First-principles data

## LaNi2Zn5 (space group Immm)
HSE06 results
computed VBM–CBM gap: 0.00 eV

## V3W3N4 (space group P4mm), (110) surface, 8.2 Å film
HSE06 results
computed VBM–CBM gap: 0.00 eV

## magnesium mercury zinc selenide (MgHg2Zn2Se5) (space group I-4m2)
r2SCAN results
computed VBM–CBM gap: 0.86 eV

## NaLi2Ca6N3Se3 (space group C2/m)
DD-RSH-CAM results
computed VBM–CBM gap: 2.07 eV

## Mn2Co4AlSn (space group C2/m)
r2SCAN results
computed VBM–CBM gap: 0.00 eV

## lanthanum zinc germanide (La2Zn6Ge3) (space group P-62m), (10-10) slab, 13.2 Å thick layer
PBEsol results
computed VBM–CBM gap: 0.00 eV

## LiO (dilithium peroxide) (space group P-6m2)
HSE06 results
computed VBM–CBM gap: 4.17 eV
experiment: LiO (P63/mmc): optical gap = 3.0 eV (powder, 295 K, UV/Vis diffuse reflectance)

## PtPd4 intermetallic (space group I4/m), (110) slab, 13.0 Å thick layer
r2SCAN results
computed VBM–CBM gap: 0.00 eV

## ordered LaGa0.5Al2.5 (space group Amm2)
HSE06 results
computed VBM–CBM gap: 0.00 eV

## beryllium zinc selenide (BeZn3Se4) (space group R3m), (11-20) slab, 7.8 Å thick layer
HSE06 results
computed VBM–CBM gap: 3.20 eV

## indium selenide (In3Se4) (space group R-3m)
r2SCAN+D3(BJ) results
computed VBM–CBM gap: 0.00 eV
experiment: In3Se4 (phase not stated): optical gap = 0.55 eV (approximate, self-doped n-type)

## LaAuCu2 intermetallic (space group R3m), (11-20) slab, 4.3 Å thick layer
optPBE-vdW results
computed VBM–CBM gap: 0.00 eV

## Sc3AsTe2 (space group C2/c)
r2SCAN-L results
computed VBM–CBM gap: 0.00 eV

## Mg2BN2Br(010) surface (space group C2/c), 9.9 Å thick layer
LDA results
computed VBM–CBM gap: 2.34 eV

## barium hafnium phosphide (BaHfP2) (space group R-3m), (11-20) slab, 3.9 Å thick layer
HSE06 results
computed VBM–CBM gap: 1.76 eV

## Ti2TaMn3 intermetallic (space group P4/mmm), (110) slab, 8.4 Å thick layer
WC results
remark: doubtful
computed VBM–CBM gap: 0.00 eV